First-principles data

According to r²SCAN, Al1 As2 Ga2 P1 [#119] (uniaxial [100] strain of +2%) has an atomic volume of 22.2 Å³/atom.
At the PET-OMat-S (machine-learned potential) level, η-Mn3N2 [#139] (uniaxial [001] strain of -1.6%) shows an atomic volume of 9.6 Å³/atom.
According to rev-vdW-DF2, Hf3 S6 Se4 Zr2 [#156] (1 GPa) (remark: doubtful: the gap is so narrow that the bands may be crossed or inverted) has a computed Eg (direct) of 0.655 eV.
According to PET-MAD-S 1.6 (machine-learned potential), Hg4Se3Te [R3m] (-1.2% biaxial strain in the (11-20) plane) has a strain energy per atom of 1.748 meV/atom and a mean in-plane stress σ∥ (positive = tensile) of -0.773 GPa.
At the HSE level, Au1 In1 Te2 [#160] shows a computed electronic band gap of 0.00 eV.
At the AM05 level, L12 CrPt3 (+2.25% biaxial strain parallel to (110)) (remark: without LO-TO splitting) shows a maximum zone-center phonon frequency (no LO-TO splitting) of 208 cm⁻¹.
At the GGA-PBEsol level, F6 Li1 Rb2 Rh1 [#225] (remark: without LO-TO splitting) shows a maximum zone-center phonon frequency (no LO-TO splitting) of 520 cm⁻¹.
According to GGA-PBEsol, tetragonal perovskite PbTiO3 (remark: doubtful: two programs disagree under PBEsol) has a c-axis κ_lat at 300 K of 3.466 W m-1 K-1. Experiment gives it a thermal conductivity of 5.03 W/(m K) (300 K).
At the HSE level, Ba1 Ga3 Si1 [#107] shows a density of electronic states g(E) within roughly 0.2 eV on either side of the Fermi level of 0.161 states/eV per atom.
According to PET-OMat-S (machine-learned potential), Al1 Ga6 Sb7 [#119] has an elastic tensor component C44 of 37.51 GPa, a VRH Poisson's ratio of 0.236, a Vickers hardness HV from an empirical formula of 4.471 GPa, a polycrystalline longitudinal sound velocity of 4.088 km s⁻¹, a transverse acoustic velocity vT in polycrystalline form of 2.404 km s⁻¹ and a θD from the mean sound velocity of 255.2 K.
According to GGA-PBEsol, C1 N1 Nb1 Ta1 [#187] has a bulk modulus B of 320 GPa.
According to HSE, IrPtAl2 [Cmme] has a density of electronic states g(E) within roughly 0.4 eV on either side of the Fermi level of 0.340 states/eV per atom, a G_VRH of 89.69 GPa, a Hill Young's modulus EH of 236.4 GPa, a highest Gamma-point phonon wavenumber of the calculated cell of 422.5 cm⁻¹, a VRH Poisson's ratio of 0.318 and a polycrystalline longitudinal sound velocity of 5.091 km s⁻¹.
At the TPSS level, SnGe2Si6C [Cm] (remark: doubtful: it includes the strain energy of another functional's geometry) shows a ΔE_mix vs. Cm Ge3Si6C and Cm Sn3Si6C of -31.47 meV/atom.
At the GGA-PBEsol level, chalcopyrite CuAlSe2 (+2% biaxial strain parallel to (100)) (remark: doubtful) shows a low-frequency dielectric constant of 10.5. When unstrained CuAlSe2 (I-42d) is measured, the static permittivity is 8.28 (in the basal plane, polarised infrared reflectivity).
According to GGA-PBEsol, Ag1 Cl6 In1 Rb2 [#225] (in the unit cell of Rb2AgGaCl6) (remark: doubtful) has a mean electronic dielectric constant ε∞ of 4.028 and an isotropically averaged refractive index n(λ → ∞) of 2.007.
According to GGA-PBEsol, AcLu3O4Se2 [Cm] has a low-frequency dielectric constant of 15.4.
At the DFT-LDA level, IBr [P21/c] (at 1 GPa) shows a computed Eg (direct) of 1.250 eV.
At the HISS level, NbAs [I41md] (+2% biaxial strain in the (110) plane) shows a computed electronic band gap of 0.00 eV. Experiment gives unstrained NbAs (I41md) a band gap of 0 eV (metallic, no gap).
According to r2SCAN+rVV10, Cu1 Mn1 Zn6 [#123] has a magnetization M of 0.42 Bohr magnetons per atom.
According to rSCAN, Re2Al [I4/mmm] has a product of resistivity and electron mean free path along the c direction of 13.96 10⁻¹⁶ Ω m².
According to MS0, Si3 Sn1 [#115] (2 GPa) has an atomic volume of 22.9 Å³/atom.
At the GGA-PBEsol level, ZnPbHgSnS4 [Pmm2] (remark: doubtful: the cell and its end members may not have kept one structure) shows a ΔE_mix vs. Pmm2 Pb2HgSnS4 and Pmm2 Zn2HgSnS4 of 40.51 meV/atom.
At the HISS level, Cu1 O7 P2 Zn1 [#1] (remark: doubtful) shows an average electron effective mass of 2.29 m_e.
According to r2SCAN+D3(BJ), Ge1 In1 S1 Sb1 [#156] (in the unit cell of InGeAsS) has a lowest q = 0 optical phonon frequency ν_opt (minus sign if imaginary) of 44.82 cm⁻¹.
At the MS-B86bl level, N3 Y1 Zr2 [#139] (+0.5% biaxial strain parallel to (001)) shows a density of electronic states g(E) within roughly 0.2 eV on either side of the Fermi level of 0.268 states/eV per atom, a strain energy per atom of 1.029 meV/atom and a mean in-plane stress σ∥ (positive = tensile) of 2.488 GPa.
At the GGA-PBEsol level, As2 Hf1 Nb1 Si2 [#99] shows an atomic volume of 16.5 Å³/atom.
According to AM05, Ca1 Co1 Cu1 La1 [#38] has an E_form of 0.01 eV/atom.
According to HSE, wurtzite ZnS has an atomic volume of 20.0 Å³/atom. As measured, it has a volume of 19.81 Å³/atom (diffraction).
According to HSE, Pb3Sn2Se5 [R-3m] has an E_form of -0.52 eV/atom.
According to LAK, Br5 Cs4 Tl1 [#79] (remark: doubtful) has a hole effective mass mh* harmonically averaged over directions of 2.196 m_e.
At the r²SCAN level, Au1 Rh1 [#70] shows a magnetization M of 0.54 Bohr magnetons per atom.
According to r²SCAN, Co2HfGa [P4/mmm] (+3% biaxial strain in the (001) plane) has an a-axis lattice constant of 4.151 Å, a unit cell dimension c of 3.134 Å, a density of 11.26 g/cc, a mean distance to the closest neighbouring atom of 2.601 Å, a min. Ga–1NN distance of 2.601 Å and a longest Ga–X distance (X = first-shell neighbor) of 2.935 Å.